Sr2SnF8 (space group C2/m, monoclinic) by HSE → computed smallest direct gap 6.715 eV, median ħω of optical transitions 15.98 eV
Fe3Co2 (space group C2/c, monoclinic) by r²SCAN → computed electronic band gap 0.00 eV
manganese aluminium boride MAB phase (space group Cmmm, orthorhombic), two-up, one-down spin sequence by GGA-PBEsol → magnetic moment per atom 0.12 Bohr magnetons per atom
RbCN (space group Pmmn, orthorhombic), at the lattice parameters of KCN by GGA-PBEsol → average nearest-neighbour interatomic distance 1.735 angstrom, mean Rb-site bond distance (CN = 8) 3.009 angstrom
Co2Al5 (space group P63/mmc, hexagonal), +1.6% (11-20) biaxial strain by r²SCAN → average volume per atom 13.7 Å^3/atom [observed: unstrained Co2Al5 (P63/mmc): volume 13.67 Å³/atom (diffraction)]
β-caesium tin bromide, +1.5% (001) biaxial strain by GGA-PBEsol → average volume per atom 38.7 Å^3/atom
BaSrPCl (space group R3m) by r²SCAN (remark: doubtful) → directional harmonic mean hole mass ⟨1/mh*⟩⁻¹ 1.045 m0
HfPb (space group Cmcm) by optB88-vdW → average volume per atom 24.4 Å^3/atom
Ba2ZnAg3Sn4 (space group P-4m2, tetragonal) by PET-OMat-S (machine-learned potential) (remark: without LO-TO splitting) → highest optical phonon frequency at Γ 148 cm^-1
MoSnS2Se2 (space group R3m, rhombohedral), at 3 GPa by rev-vdW-DF2 → DOS within ~0.2 eV of EF 0.300 states/eV per atom
Fe7Pt (space group I4/mmm, tetragonal) by SevenNet-0 (machine-learned potential) → B0 205 GPa
InPd6Te (space group P4/mmm, tetragonal) by optB88-vdW → DOS within ~0.2 eV of EF 0.574 states/eV per atom
C6H5NO3 (space group P21/m, monoclinic), at 1 GPa by CAM-B3LYP → computed smallest direct gap 6.953 eV
Sn2PtS6 (space group C2/m, monoclinic) by GLLB-SC (remark: doubtful) → conduction-band effective mass 0.50 m0
InGaAsSb (space group P4/mmm, tetragonal), at 1.5 GPa by HSE → average volume per atom 23.0 Å^3/atom
Rb2Na3Br5 (space group C2/m) by rSCAN → computed smallest direct gap 4.582 eV
indium(III) tungstate (space group Pbcn, orthorhombic), +3% (001) biaxial strain by PET-OMAD-S (machine-learned potential) → strain energy 6.398 meV atom⁻¹, mean in-plane stress σ∥ (positive = tensile) 1.964 GPa
CoFCl (space group P21/m), spins up-down-up-down by HSE → computed electronic band gap 4.14 eV
Al2H2FBr3 (space group P3m1, trigonal) by DFT-LDA (remark: doubtful: it includes the strain energy of another functional's geometry) → heat of formation -1.03 eV atom⁻¹
Pd3Ni3Ag2AuSn6 (space group R3, rhombohedral) by vdW-DF2 → DOS within ~0.4 eV of EF 0.371 states/eV per atom
TaNb2VO10 (space group Cm, monoclinic), at 4 GPa by GGA-PBEsol → conduction-band effective mass 0.64 m0
manganese silicide (space group Pm-3m, cubic) by SCAN → DOS within ~0.2 eV of EF 0.935 states/eV per atom, average vF 4.078 10⁵ m/s
Ti5In4Ga (space group P4/mmm, tetragonal), +3% strain applied along the [110] axis by GGA-PBEsol → computed electronic band gap 0.00 eV
SrNi2Ga2 (space group I4/mmm, tetragonal) by SevenNet-0 (machine-learned potential) → Hill shear modulus 11.75 GPa, Young's modulus E in the Hill approximation 32.82 GPa, c11 86.17 GPa, c12 31.56 GPa, c13 43.59 GPa, c33 68.24 GPa
YPd5Se (space group P4/mmm), -1.5% uniaxial strain along [001] by GGA-PBEsol → computed electronic band gap 0.00 eV
C11H15CuCl2N2O2 (space group P1) by r²SCAN+D3(BJ) → computed smallest direct gap 0.731 eV
MgTaPtAu (space group P4mm) by GGA-PBEsol → DOS within ~0.4 eV of EF 0.565 states/eV per atom
caesium tetrafluoroaluminate (space group P4/mmm, tetragonal) by PET-OMat-S+D3(BJ) (machine-learned potential) → average volume per atom 15.3 Å^3/atom [observed: CsAlF4 (P-62m): volume 16.12 Å³/atom (diffraction)]
Mg2In2Se3Te2 (space group P-3m1, trigonal), at the lattice parameters of Mg2In2S3Te2 by r²SCAN+D3(BJ) → conduction-band effective mass 0.27 m0
ScGa2Al2 (space group I4/mmm, tetragonal) by r²SCAN → heat of formation -0.28 eV atom⁻¹
Ag2Zn5Al (space group Pbam, orthorhombic), +2% (010) biaxial strain by GGA-PBEsol → average volume per atom 15.2 Å^3/atom
Sn2Ge3 (space group R3m, rhombohedral) by PET-OMat-S (machine-learned potential) → heat of formation 0.04 eV atom⁻¹